| Compound | Space group | Case | experimental value | Functional | Remark | Result |
|---|---|---|---|---|---|---|
| hexagonal K5TeCl3 | P-62m, #189 | - | - | LDA | doubtful | hole mass (harmonic mean over directions) 0.773 m_e |
| rutile vanadium(IV) oxide | - | under biaxial strain of +1% in the (001) plane | unstrained VO2 (P42/mnm): volume 9.77 Å³/atom (diffraction) | PBEsol | - | volume 9.8 Å³/atom |